Computed values

PbHfBa<sub>2</sub>O<sub>6</sub> [P4/mmm, no. 123], +2.4% [001] uniaxial strain, lateral dimensions fixed by PET-OMAD-S+D3(BJ) (machine-learned potential) → strain energy 6.757 meV atom⁻¹, uniaxial stress (tension positive) 5.834 GPa
indium bismuthide [P4/nmm, no. 129] by DFT (PBE) → calculated energy band gap 0.00 eV
Mn<sub>3</sub>Tc<sub>4</sub>B<sub>3</sub> [Cmc2<sub>1</sub>, no. 36] by DFT (PBE) → a 7.266 Å, cell length b 12.59 Å, lattice constant c 4.767 Å
AlRuLa<sub>2</sub>O<sub>6</sub> [I4/m, no. 87], -1.2% strain applied along the [001] axis by DFT (PBE) → a 5.513 Å, lattice constant c 7.787 Å, D<sub>calc</sub> 7.043 g/cm^3, mean nearest-neighbour (NN) spacing 2.028 Å, distance from lanthanum to the closest atom in its first coordination shell 2.483 Å, longest La–X distance (X = first-shell neighbor) 2.757 Å
Al<sub>2</sub>YScO<sub>6</sub> [P4/mmm, no. 123] by r2SCAN meta-GGA (remark: doubtful: it includes the strain energy of another functional's geometry) → ΔH<sub>f</sub> -3.40 eV per atom
ScInAlN3 [P3m1], +1.5% uniaxial strain along [11-20] by HSE06 hybrid DFT → calculated energy band gap 2.44 eV
rhombohedral trinickel diselenide, -1.5% (0001) biaxial strain by DFT-LDA → cell volume per atom 14.1 A^3/atom [measured: unstrained Ni3Se2 (R32): volume 15.22 Å³/atom (diffraction)]
copper tungsten sulfide, nanosheet by r2SCAN meta-GGA → lowest optical-branch frequency at the BZ center (negative for an imaginary mode) 94.20 1/cm